cubic SrMnO₃ | r²SCAN (remark: not the ground state) | largest spin moment on one atom 2.724 μB; vs measured: ordered moment 2.6 μB (for Mn, 77 K, neutron diffraction)
NaBaCrF6 in P-31c | r²SCAN | largest spin moment on one atom 2.870 μB
LaCrCo4 in Immm | GGA-PBE | largest spin moment on one atom 1.990 μB
manganese zinc oxide MnZnO₂ in No. 26 | WC | largest spin moment on one atom 4.216 μB
CaNiBO₄ in No. 37 | r²SCAN | largest spin moment on one atom 1.850 μB
VOF in R-3 | revTPSS | largest spin moment on one atom 1.850 μB
antiferrodistortive EuTiO₃ | PBE+U | largest spin moment on one atom 6.670 μB
monoclinic MnSb₂S₄ in No. 12, +1.5% isotropic strain within the (001) plane | LDA+U | largest spin moment on one atom 4.348 μB